BaPd3Zn2 (space group P6/mmm)
functional: DFT-PBEsol
resistivity at 300 K of a square wire 8 nm wide: 9.6 μΩ cm

KSn2SbTe4 (space group R-3m)
functional: r²SCAN+rVV10
remark: without LO-TO splitting
highest zone-center phonon: 158 cm⁻¹

CdAsS3 (space group C2/m)
functional: r²SCAN+rVV10
theoretical band gap: 1.90 eV

LiReN2 (space group P6_3/mmc), temperature: 300
functional: Boltzmann equation in r²SCAN
mean lattice thermal conductivity at 300 K by the Boltzmann equation in r2SCAN: 52.07 W/(m K)

SrAu2Si2 (space group P4/nmm)
functional: DFT-r2SCAN
volume: 19.9 Å³ per atom
measured: SrAu2Si2 (I4/mmm): volume 19.36 Å³/atom (diffraction)

KFe2AsSe (space group Amm2)
functional: DFT-r2SCAN
largest atomic moment: 3.04 μB
magnetisation: 0.00 T
lead of parallel spins over the best other order: -231 meV per magnetic atom

La4AgCd3 (space group Im-3m)
functional: DFT-r2SCAN
magnetic moment: 0.17 μB per atom

Cs2SnH2Cl4 (space group C2/m)
functional: DFT-r2SCAN
volume: 30.0 Å³ per atom

GdReH4 (space group Cmcm)
functional: DFT-r2SCAN
volume: 9.3 Å³ per atom

Heusler Fe2VGa
functional: r²SCAN, from the Fermi surface
mean plasma frequency: 3.16 eV

rock-salt ScSb (space group Fm-3m)
functional: DFT-r2SCAN
share of sunlight that a flat surface absorbs: 55 %
plasmonic quality −ε1/ε2 at 250 nm: 0.13
reflectance at 250 nm: 39 %
transmittance of daylight through a film 10 nm thick: 29 %
contrast of the reflectance between polarisations at 250 nm: 0 points
ratio of the second-greatest to the greatest of the three principal plasma energies: 1

ZrNiSiH (space group P-6m2)
functional: DFT-PBEsol
formation energy: -0.80 eV per atom

AlPS4 (aluminium thiophosphate) (space group P-42c)
functional: DFT-HSE06
theoretical least direct gap: 3.94 eV

W2NiB2 (space group Immm)
functional: r²SCAN, from the optical spectrum
plasma energy of the free electrons: 3.51 eV

Pd2InSb (space group P-6m2)
functional: phonons alone in PBEsol, at 300 K
mean free path of electrons at 300 K: 7.7 nm

Sr2Sb (space group I4/mmm)
functional: r²SCAN+rVV10
plasmonic quality −ε1/ε2 at 532 nm: 0.00
reflectance at 532 nm: 33 %
transmittance of daylight through a film 10 nm thick: 56 %
contrast of the reflectance between polarisations at 532 nm: 1 points